Simulation summary

HSEsol predicts that Cl6 O1 S1 Ti1 [P-1] ((001) in-plane biaxial strain of -3%, no out-of-plane cell relaxation) has a calculated energy gap of 3.52 eV.

r2SCAN gives Al3 Mn5 [I4/mcm] a density of electronic states g(E) within roughly 0.4 eV on either side of the Fermi level of 0.502 states/eV per atom, a DOS spin polarization near E<sub>F</sub> of -46.24 % and a maximum local spin moment of 3.671 Bohr magnetons.

HSE06 predicts that Ba2CuOsO6 [I4/m] (-3% biaxial strain in the (001) plane) (remark: doubtful: the run may have ended in a false, metastable or unconverged electronic or spin state) has a magnetic moment per atom of 0.10 μB per atom.

AM05 gives D03 Cu<sub>3</sub>Sn a volume of 13.9 Å^3/atom. Experimentally, Cu3Sn (Cmcm) has a volume of 14.29 Å³/atom (293 K, diffraction).

r2SCAN predicts that tetragonal Nb<sub>5</sub>Ge<sub>3</sub> ((100) plane strained biaxially by -0.5%) has a lattice parameter c of 11.97 Å, a D<sub>calc</sub> of 8.489 g/cm^3, a mean nearest-neighbour (NN) spacing of 2.623 Å, a distance from germanium to the closest atom in its first coordination shell of 2.537 Å, a longest Ge bond length in the first coordination shell of 2.992 Å and a strain along the (100) plane normal of 0.304 %. In the lab, unstrained Nb5Ge3 (W5Si3 type, I4/mcm) shows a density of 8.55 g/cm³ (X-ray density). In the lab, unstrained Nb5Ge3 (α, Mo5Si3 type, I4/mcm) shows a = 10.148, c = 5.152 Å.

PBEsol gives H<sub>8</sub>NC<sub>3</sub>Cl [P2<sub>1</sub>/c] (+2.4% [010] uniaxial strain, lateral dimensions fixed) a harmonic mean of the directional hole effective masses of 3.041 m0, a total energy per atom referenced to zero strain of 0.314 meV/atom and a uniaxial stress (tension positive) of 0.470 GPa.

HISS predicts that Al2 Co3 Ni1 Pt4 [Amm2] has a magnetic moment per atom of 0.75 μB per atom.

r²SCAN+rVV10 predicts that Pt3 V1 [Pmmn] has a density of electronic states g(E) within roughly 0.2 eV on either side of the Fermi level of 0.824 states/eV per atom and a ΔE (vs. Pm-3m phase) of 28.41 meV/atom.